Simulation summary

MnNa₂Se₄Sn (space group I4̄) by PBEsol -> volume 28.1 Å³ per atom
Se₈SiV₄ (space group F4̄3m) by MS-B86bl -> volume 21.3 Å³ per atom
hexagonal Co₂Ge by r2SCAN -> volume 11.2 Å³ per atom
RuSiTi (space group Pnma), uniaxially strained by -1% along [010] by PBEsol -> volume 14.1 Å³ per atom [measured: unstrained RuSiTi (Ima2): volume = 14.16 Å³/atom (diffraction)]
ordered Cd₀.₃₇₅Hg₀.₂₅Zn₀.₃₇₅S (space group P3m1), uniaxially strained by -1.5% along [0001] by PBEsol -> volume 22.7 Å³ per atom
PdPt₅Ta₄ (space group P4/mmm), uniaxially strained by +1.5% along [100] by PBEsol -> volume 15.8 Å³ per atom
C12H16CdN2S8 (space group C2/m) by rVV10 -> volume 13.7 Å³ per atom
BiFrKNa (space group P3̄m1) by r2SCAN -> volume 45.6 Å³ per atom
AgAu₂CsSe₂ (space group C2/m), biaxially strained by -1.6% in the (001) plane by r2SCAN -> volume 32.3 Å³ per atom
PdPt2 (space group C2/m) by MACE-MPA-0 (machine-learned potential) -> volume 15.5 Å³ per atom
Mg₂Pb₃S₃Se₂ (space group Imm2), biaxially strained by +1% in the (001) plane by PET-OMAD-S (machine-learned potential) -> volume 24.0 Å³ per atom
AgBaBiSr (space group F4̄3m) by r²SCAN+rVV10 -> volume 34.3 Å³ per atom
KMnCl3 (space group Pm-3m), -1% biaxial strain in the (111) plane by PBEsol+U -> volume 24.9 Å³ per atom
S₄Sn₂Te₂Zr (space group P3̄m1), pressure: 2 GPa by rev-vdW-DF2 -> volume 24.3 Å³ per atom
LiMoPO (space group Pmma), -1.2% biaxial strain in the (100) plane by PET-MAD-S 1.6 (machine-learned potential) -> volume 13.9 Å³ per atom
Cd₄Se₅TeZn₂ (space group P3m1) by PBEsol -> volume 27.2 Å³ per atom
Pd5SnPb (space group P4/mmm), -1% uniaxial strain along [001] by PET-MAD-S 1.6 (machine-learned potential) -> volume 18.0 Å³ per atom
BaGd2Se3 (space group C2/m), -0.8% biaxial strain in the (100) plane by PBEsol -> volume 26.6 Å³ per atom
Cl₅Lu₂O₂ (space group Cmmm) by r2SCAN -> volume 24.8 Å³ per atom
NO₂Tl (space group P3₁21) by PBEsol -> volume 15.9 Å³ per atom
BFe (space group P6̄m2), uniaxially strained by +0.75% along [11̄00] by r²SCAN+rVV10 -> volume 8.0 Å³ per atom [measured: unstrained BFe (Pnma): volume = 8.23 Å³/atom (300 K, diffraction)]
ordered Mg₀.₅Cd₀.₅SnTe₂ (space group P2/m) by PBEsol -> volume 28.9 Å³ per atom
CuInTe₂ (space group Pm) by rev-vdW-DF2 -> volume 28.2 Å³ per atom [measured: CuInTe2 (I-42d): volume = 29.33 Å³/atom (diffraction)]
Cu₂S₂Se₂SiZn (space group Fmm2) by MACE-MPA-0 (machine-learned potential) -> volume 20.1 Å³ per atom
Ru7Co (space group Fm-3m) by r2SCAN -> volume 13.2 Å³ per atom
In₂Sn₇ (space group P3̄1m), biaxially strained by -0.5% in the (0001) plane by PBEsol -> volume 26.2 Å³ per atom
FePb (space group P6/mmm), parallel spins by WC -> volume 19.6 Å³ per atom
Ni2In-type CaH2 (space group P63/mmc), started as Cmcm by LDA -> volume 10.3 Å³ per atom [measured: CaH2 (Pnma): volume = 12.23 Å³/atom (293 K, diffraction)]
Al₃CuIn₂Se₈ (space group P4̄) by PBEsol -> volume 24.8 Å³ per atom
AgCu₄NiSn₂ (space group Pmm2), uniaxially strained by -3% along [010] by r2SCAN -> volume 14.5 Å³ per atom
xenotime-type LuO₄P by MACE-MPA-0+D3(BJ) (machine-learned potential) -> volume 11.4 Å³ per atom [measured: volume = 11.44 Å³/atom (298 K, diffraction)]
SrMgLiSi2 (space group P42/mmc) by LDA -> volume 20.5 Å³ per atom